| Crystal | Space group | Case | Functional | Volume per atom [Å3/atom] | measured |
|---|---|---|---|---|---|
| CoCrO(PO4) | #62 | - | r2SCAN+U | 10.7 | - |
| strontium iron oxide (SrFe2O4) | #40 | - | PBE+U | 15.7 | SrFe2O4 (P21/c): volume = 14.32 Å³/atom (diffraction) |
| RaB2O3F2 | #150 | - | hybrid DFT (HSE06) | 11.6 | - |
| CmF4 | #74 | - | DFT (r2SCAN) | 15.0 | - |
| sodium copper iron oxide (NaCuFe2O4) | #7 | - | DFT (r2SCAN) | 12.3 | - |
| titanium iridium germanide (TiIrGe) | #62 | treated as non-magnetic | DFT (r2SCAN) | 15.2 | - |
| Cu7O8 | R-3m | - | DFT (r2SCAN) | 12.2 | - |
| cobalt rhenium oxide (Co3ReO6) | #2 | - | r2SCAN+U | 11.0 | - |
| RaAg3(PO4)2 | C2/m | - | DFT (r2SCAN) | 14.0 | - |
| cobalt gallium telluride (CoGa2Te4) | #82 | - | DFT (r2SCAN) | 30.2 | - |
| tetragonal MnFeAs | - | - | r2SCAN+rVV10 | 14.4 | volume = 14.00 Å³/atom (diffraction) |
| Pt2Sn3Te3 | R-3 | - | DFT (r2SCAN) | 27.5 | - |
| Zr5Ge3 | P63/mcm | - | DFT (r2SCAN) | 19.9 | - |
| thorium carbide (ThC6) | #166 | - | DFT (r2SCAN) | 10.9 | - |
| TiC (titanium carbide) | #194 | treated as non-magnetic | DFT (r2SCAN) | 10.3 | TiC (Fm-3m): volume = 10.13 Å³/atom (diffraction) |
| Ba2SbCl | #62 | - | r2SCAN+rVV10 | 38.1 | - |
| PrFeSi | P4/nmm | - | DFT (PBE) | 19.6 | - |
| Mn2TeO6 | #31 | - | DFT (PBE) | 12.7 | - |
| sodium tin sulfide (NaSnS2) | #166 | - | DFT (r2SCAN) | 22.0 | - |
| Li-Pd-Pt-Zn compound LiPdPtZn | #139 | - | r2SCAN+rVV10 | 13.2 | - |
| potassium palladium antimonide (K2PdSb2) | #63 | - | DFT (r2SCAN) | 31.4 | - |
| Na-Ba-Pt compound Na2BaPt2 | #164 | - | DFT (PBE) | 27.4 | - |
| nickel oxide (Ni5O6) | #8 | - | r2SCAN+U | 9.8 | - |
| potassium niobium vanadium sulfide (K2NbVS4) | #51 | - | r2SCAN+rVV10 | 19.6 | - |